DFT results

Task: estimate the PBEsol result for tetragonal PbCaTi2O6 (space group P4/mmm).
Answer: computed direct band gap 2.107 eV

Task: estimate the HSE06@PBE result for SiGe (space group Imm2).
Answer: computed direct band gap 1.690 eV

Task: estimate the PBEsol result for trigonal LuAgZnP2 (space group P3m1).
Answer: computed direct band gap 0.806 eV

Q: What does HSE06 give for a 2D sheet of boron nitride (BN)?
A: The computed direct band gap is 6.096 eV.

Q: What does PBE give for tetragonal ordered Sc0.5Al0.5N (space group P4/mmm) (+1.6% biaxial strain in the (110) plane)?
A: The computed direct band gap is 0.748 eV.

Q: What does HSE06@PBE give for a 2D sheet of ordered MoS1.5Se0.5?
A: The computed direct band gap is 2.066 eV.

Q: What does HSE06@PBE give for rock-salt calcium sulphide (at 2 GPa)?
A: The computed direct band gap is 4.425 eV.
In experiments on CaS (NaCl structure, Fm-3m) at ambient pressure, the smallest direct gap is 5.34 eV (2 K, at X).

Q: What does PBE0 give for hexagonal tungsten disulphide (WS2) (space group P63/mmc) (-2% biaxial strain in the (0001) plane)?
A: The computed direct band gap is 3.374 eV.
Experiment gives WS2 (P63/mmc) a smallest direct gap of 1.97 eV (roughly, as the A exciton's energy, at an unstated temperature, by spectroscopic ellipsometry, on exfoliated multilayer flakes).

Task: estimate the HSE06@PBE result for tetragonal ordered Hf0.5Zr0.5O2 (space group P-4m2).
Answer: computed direct band gap 6.344 eV

Task: estimate the WC result for cubic cesium hexabromoplatinate (Cs2PtBr6) (space group Fm-3m) (on the lattice of Cs2PtCl6).
Answer: computed direct band gap 0.646 eV
When unstrained Cs2PtBr6 (Fm-3m) is measured, the optical gap is 1.88 eV (powder).

Task: estimate the HSE06@PBE result for monoclinic GeC3O8 (space group C2).
Answer: computed direct band gap 6.034 eV

Task: estimate the HSE06@PBE result for cubic aluminum nitride (AlN) (space group F-43m).
Answer: computed direct band gap 5.514 eV
In the lab, AlN (F-43m) shows a smallest direct gap of 5.93 eV (film, spectroscopic ellipsometry).

Task: estimate the HSEsol result for trigonal Ge5Sn7 (space group P3m1) (remark: doubtful: the step to a band edge, which was taken from another method's bands, may not hold here).
Answer: computed direct band gap 0.384 eV

Task: estimate the r²SCAN result for monoclinic Cd3HgZn2S6 (space group Cm) (+2.4% uniaxial strain along [100], other dimensions held).
Answer: computed direct band gap 1.254 eV

Task: estimate the r²SCAN result for LiAgIn2Se4 (space group I-4).
Answer: computed direct band gap 1.250 eV

Q: What does HSE06@PBE give for Mg2Cd4Se3Te3 (space group P3m1)?
A: The computed direct band gap is 1.300 eV.

Q: What does HSE06@PBE give for cubic perovskite lead metastannate (at 4 GPa)?
A: The computed direct band gap is 4.142 eV.
When PbSnO3 (Fd-3m) at ambient pressure is measured, the band gap is 2.8 eV (powder, UV-vis diffuse reflectance).

Q: What does GLLB-SC give for trigonal ordered Mg0.5Cd0.5Se (space group P3m1)?
A: The computed direct band gap is 2.794 eV.

Q: What does HSE06@PBE give for thenardite (Na2SO4) (space group Fddd) (+3% uniaxial strain along [100])?
A: The computed direct band gap is 7.262 eV.

Q: What does HSE06@PBE give for hexagonal ordered GaSe0.5S0.5 (space group P-6m2) (-1.6% uniaxial strain along [1-100])?
A: The computed direct band gap is 1.914 eV.

Task: estimate the HSE06 result for trigonal YGa5N6 (space group P-3m1) (on the lattice of YSc5N6).
Answer: computed direct band gap 1.282 eV

Q: What does HSE06@PBE give for a 2D sheet of GeBiSbSe4?
A: The computed direct band gap is 1.389 eV.

Task: estimate the GW (G0W0 from PBE) result for perovskite cesium cadmium fluoride (+3.6% shear strain between [001] and [110]).
Answer: computed direct band gap 6.945 eV

Q: What does GW (G0W0 from PBE) give for hexagonal NaSnN (space group P63mc) (-3% uniaxial strain along [0001])?
A: The computed direct band gap is 1.847 eV.